Compound	Space group	System	expt.	Method	Remark	Result
Sn$_{2}$Si$_{3}$Ge$_{5}$	R3m, no. 160	-2.25% biaxial strain in the (11-20) plane	-	GFN1-xTB (tight binding)	-	elastic strain energy 9.261 meV/atom; average in-plane normal stress (+ tensile, − compressive) -2.591 GPa
TaNbRu$_{5}$Ir	Pmm2, no. 25	-	-	AM05	-	volume per atom 14.3 Å³/atom
rutile-type silicon(IV) oxide	-	at 3 GPa	SiO2 (P42/mnm) at ambient pressure: volume = 7.75 Å³/atom (diffraction)	non-SCC DFTB (tight binding)	-	volume per atom 7.4 Å³/atom
KMnP	P4/nmm	+3% biaxial strain in the (001) plane	unstrained KMnP (P4/nmm): ordered moment = 3.96 μB (powder, for Mn, 12 K, neutron diffraction)	LAK	not the ground state	density of electronic states g(E) within roughly 0.2 eV on either side of the Fermi level 0.485 states/eV per atom; spin polarization ratio near the Fermi energy 12.93 %; maximum spin magnetic moment on a single atom 3.261 μB
Al3As2Sb	I-4m2	-2% biaxial strain in the (001) plane	-	PBE	doubtful	ε$_{∞}$ (isotropic average) 10.59; long-wavelength refractive index n$_{∞}$ averaged over polarisation directions 3.255
TiHfC$_{2}$	R3m, no. 160	-	-	rev-vdW-DF2	-	computed band-gap energy 0.31 eV
MgCd2HgSe4	Pmm2	-	-	PBEsol	-	effective mass of electrons 0.05 m0
PtCu$_{3}$Sn$_{4}$	P2/m, no. 10	-2% biaxial strain in the (010) plane	-	PET-OMat-S (machine-learned potential)	-	volume per atom 19.5 Å³/atom
In$_{2}$Ga$_{2}$Se$_{3}$Te	P3m1, no. 156	-	-	HSE06	-	computed minimum direct energy gap 0.786 eV
scandium orthoaluminate	R32, no. 155	+2.4% uniaxial strain along [0001]	-	PBE	-	elastic strain energy 4.643 meV/atom; uniaxial stress (+ tensile, − compressive) 6.219 GPa
AuBiSn$_{2}$O$_{6}$	Pmm2, no. 25	-	-	PBE	-	formation energy -1.00 eV per atom
TaSiC$_{2}$	P-4m2, no. 115	-	-	r2SCAN	-	density of electronic states g(E) within roughly 0.2 eV on either side of the Fermi level 0.512 states/eV per atom; average electron speed at the Fermi level 4.018 10⁵ m/s
ScAl$_{3}$O$_{6}$	P-3m1, no. 164	-	-	PBEsol	-	formation energy -3.15 eV per atom
NaLi2F3	I4/mmm	-2% uniaxial strain along [001]	-	PBE	-	elastic strain energy 1.445 meV/atom; uniaxial stress (+ tensile, − compressive) -1.970 GPa
Li$_{2}$Sn	Fm-3m, no. 225	-	-	r2SCAN	-	density of electronic states g(E) within roughly 0.2 eV on either side of the Fermi level 0.630 states/eV per atom; average electron speed at the Fermi level 6.757 10⁵ m/s
YPdIn	F-43m	-	-	LDA	-	density of electronic states g(E) within roughly 0.2 eV on either side of the Fermi level 1.452 states/eV per atom; average electron speed at the Fermi level 2.538 10⁵ m/s
W$_{4}$SeTe$_{7}$	Pm, no. 6	+3% biaxial strain in the (001) plane	-	PBE+D3(BJ)	-	a-axis lattice constant 6.384 Å; cell length b 3.565 Å; lattice constant c 13.10 Å; crystal density 9.515 g/cc; mean distance to the closest neighbouring atom 2.733 Å; shortest Se–neighbor distance in the first coordination shell 2.660 Å
Ga$_{2}$AsBi	P-4m2, no. 115	at 0.5 GPa	-	PET-OMat-S (machine-learned potential)	doubtful: it relaxed to a cell whose proportions differ from the given one's by over 8%	volume per atom 23.0 Å³/atom
FeCo$_{2}$CSn	P4/mmm, no. 123	+2.25% shear strain between [001] and [110]	-	PBE	-	magnetic moment 0.49 μ_B/atom
In$_{2}$Ga$_{3}$AlN$_{6}$	Cm, no. 8	-	-	PBE	-	effective mass of electrons 0.12 m0
YSc$_{2}$InN$_{4}$	I-4m2, no. 119	-1% uniaxial strain along [001]	-	PBEsol	-	elastic strain energy 1.202 meV/atom; uniaxial stress (+ tensile, − compressive) -3.034 GPa
WMoTe4	-	sheet	-	rSCAN	-	conduction band minimum below the vacuum level 3.68 eV
Al2SnO5	Cmcm	+1.6% biaxial strain in the (001) plane, other dimensions held	-	PBEsol	-	elastic strain energy 6.770 meV/atom; average in-plane normal stress (+ tensile, − compressive) 6.139 GPa
HgZnSeTe	R3m, no. 160	-	-	Stillinger-Weber (force field)	-	VRH shear modulus G 20.69 GPa; isotropic Young's modulus in the Voigt–Reuss–Hill (VRH) scheme 54.98 GPa; elastic tensor component C$_{11}$ 79.52 GPa; elastic tensor component C$_{12}$ 38.67 GPa; elastic tensor component C$_{13}$ 38.26 GPa; elastic tensor component C$_{33}$ 91.98 GPa